Task: estimate the PBEsol result for PbTiO3 in P63/mmc.
Answer: mean atomic volume 12.5 Å^3/atom
In experiments on PbTiO3 (P4mm), the volume is 12.68 Å³/atom (298 K, diffraction).

Task: estimate the PET-MAD-S 1.6+D3(BJ) (machine-learned potential) result for BaSrHf₂O₆ in No. 123.
Answer: mean atomic volume 14.1 Å^3/atom

Task: estimate the PET-OMat-S (machine-learned potential) result for MnNi₄Co₅ in No. 156 (-3% uniaxial strain along [1-100]).
Answer: mean atomic volume 10.6 Å^3/atom

Q: What does LDA give for W₃Nb in No. 221?
A: The mean atomic volume is 16.2 Å^3/atom.

Task: estimate the PBE result for spinel CdIn2O4 in Fd-3m.
Answer: mean atomic volume 14.4 Å^3/atom
Experiment gives CdIn2O4 (Fd-3m) a volume of 13.75 Å³/atom (diffraction).

Q: What does MACE-MPA-0 (machine-learned potential) give for Cu2MnHfS4 in I-42m (remark: not the ground state)?
A: The mean atomic volume is 20.6 Å^3/atom.

Task: estimate the PBEsol result for β-brass (CuZn) in No. 221 (-1.2% biaxial strain in the (110) plane).
Answer: mean atomic volume 12.2 Å^3/atom
When unstrained CuZn (Pm-3m) is measured, the volume is 12.77 Å³/atom (diffraction).

Task: estimate the optB88-vdW result for 3C-silicon carbide in No. 216.
Answer: mean atomic volume 10.7 Å^3/atom
Measurements on SiC (F-43m) find a volume of 10.35 Å³/atom (diffraction).